DFT results

formula & symmetry & case & functional & remark & result & expt. \\
\hline
ZnMgSe$_{2}$ & R$\bar{3}$m & - & vdW-DF-cx & - & total energy with respect to the R3m structure 94.14 meV per atom & - \\
ZrHfCo$_{4}$Si$_{4}$ & C2/m & - & GGA-PBEsol & - & electronic DOS in a window of about ±0.2 eV centered on the Fermi energy 0.535 states/eV per atom & - \\
PtLi$_{2}$ & P6/mmm & same cell size and shape as Li$_{2}$Zn & GGA-PBEsol & - & elastic stiffness coefficient c$_{13}$ 21.79 GPa; elastic stiffness coefficient c$_{33}$ 278.0 GPa; elastic stiffness coefficient c$_{44}$ 6.10 GPa; ν (Hill average) 0.324 & - \\
Na$_{2}$FBr & Pmmn & - & GGA-PBE & - & E$_{form}$ -2.09 eV/atom & - \\
Ga$_{4}$SbAs$_{3}$ & P$\bar{4}$3m & - & MACE-MPA-0 (machine-learned potential) & - & Voigt–Reuss–Hill shear modulus 27.66 GPa; Hill-averaged Young's modulus 70.84 GPa; elastic stiffness coefficient c$_{11}$ 73.80 GPa; elastic stiffness coefficient c$_{12}$ 43.71 GPa; elastic stiffness coefficient c$_{44}$ 41.56 GPa; ν (Hill average) 0.280 & - \\
rocksalt lanthanum arsenide & - & - & PET-MAD-S 1.6 (machine-learned potential) & - & E$_{form}$ -1.83 eV/atom & formation enthalpy -73 kcal/mol (NaCl structure) \\
TiHfPb$_{2}$O$_{6}$ & Pmm2 & under biaxial strain of -3% in the (001) plane & GGA-PBE & - & lattice parameter along the a axis 3.932 Å; b-axis lattice constant 7.771 Å; lattice constant c 4.696 Å; D$_{calc}$ 8.526 g cm⁻³; mean nearest-neighbour (NN) spacing 2.033 Å; min. O–1NN distance 1.753 Å & - \\
Pt3Zn3SnSb & Pmm2 & - & SevenNet-l3i5 (machine-learned potential) & - & atomic volume 17.2 Å³ per atom & - \\
Na2H2OTe & Pm & -1% uniaxial strain along [010] & GGA-PBE & - & computed energy band gap 1.43 eV & - \\
WMoAgAl5 & P4/mmm, #123 & - & PET-MAD-S 1.6 (machine-learned potential) & without LO-TO splitting & top zone-centre optical mode 362 1/cm & - \\
zincblende boron phosphide & - & under biaxial strain of -1.5% in the (111) plane & GGA-PBEsol & - & atomic volume 11.2 Å³ per atom & unstrained BP (F-43m): volume 11.68 Å³/atom (diffraction) \\
ZrSi$_{3}$O$_{8}$ & Fmm2 & -1% [001] uniaxial strain & HSE06@PBE & - & computed smallest valence-to-conduction band gap at the same k-point 6.572 eV & - \\
Zr6CN3 & R3 & - & GGA-PBE & - & lattice parameter along the a axis 5.680 Å; lattice constant c 15.83 Å; D$_{calc}$ 6.772 g cm⁻³; mean nearest-neighbour (NN) spacing 2.275 Å; min. Zr–1NN distance 2.270 Å; first-shell Zr bond distance (max.) 2.330 Å & - \\
Sb$_{4}$Ga$_{3}$AlN$_{8}$ & P3m1 & - & GGA-PBEsol & - & electronic DOS in a window of about ±0.4 eV centered on the Fermi energy 0.249 states/eV per atom & - \\
HfSSe & P3m1 & +2% [11$\bar{2}$0] uniaxial strain, lateral dimensions fixed & PBE+D3(BJ) & without LO-TO splitting & top zone-centre optical mode 298 1/cm & - \\
σ-nickel pyrophosphate & P2$_{1}$/c & under biaxial strain of +1% in the (001) plane & GGA-PBEsol & not the ground state & lattice parameter along the a axis 4.494 Å; b-axis lattice constant 9.919 Å; lattice constant c 5.128 Å; D$_{calc}$ 4.266 g cm⁻³; mean nearest-neighbour (NN) spacing 1.624 Å; min. O–1NN distance 1.535 Å & Ni2P2O7 (P21/c): a = 4.475, c = 5.212 Å (diffraction, on the paper's own axes); unstrained Ni2P2O7 (β, C2/m): density 4.1698 g/cm³ (single crystal, 853 K, X-ray density, high-temperature Weissenberg X-ray) \\
AgAu$_{5}$ & P2/m & under biaxial strain of +2.4% in the (001) plane & EAM (force field) & - & atomic volume 17.2 Å³ per atom & - \\
2H-silicon carbide & - & - & PBE+D3 & - & computed smallest valence-to-conduction band gap at the same k-point 3.958 eV & SiC (3C, F-43m): smallest direct gap 6.0 eV (298 K) \\
Al$_{3}$P$_{2}$As & P3m1 & - & optB88-vdW & - & harmonic average of the effective mass of holes over crystal directions 0.324 mₑ & - \\
GaCuLi$_{6}$ & P$\bar{6}$m2 & - & PET-OMAD-S (machine-learned potential) & - & elastic stiffness coefficient c$_{44}$ 9.30 GPa; ν (Hill average) 0.330; longitudinal wave velocity of the polycrystalline aggregate 3.957 km/s; aggregate shear-wave velocity V$_{S}$ 1.992 km/s; elastic Debye temperature θ$_{D}$ 267.0 K & - \\
MoW$_{3}$GeSi$_{7}$ & Cm & under biaxial strain of +2.4% in the (001) plane & PET-MAD-S 1.6 (machine-learned potential) & - & energy difference ΔE with respect to the unstrained lattice 21.07 meV per atom; half-trace of the in-plane stress tensor (compression negative) 10.02 GPa & - \\
VNbSe4 & Cmmm & -2% biaxial strain in the (001) plane & CHGNet 0.3.0 (machine-learned potential) & - & atomic volume 22.5 Å³ per atom & - \\
PtSnS$_{3}$Se & - & 2D sheet & GGA-PBEsol & doubtful & CBM depth below vacuum 5.02 eV & - \\
Pb3ZrSn2O9 & Pmm2 & -0.5% biaxial strain in the (001) plane & r²SCAN & - & atomic volume 14.0 Å³ per atom & - \\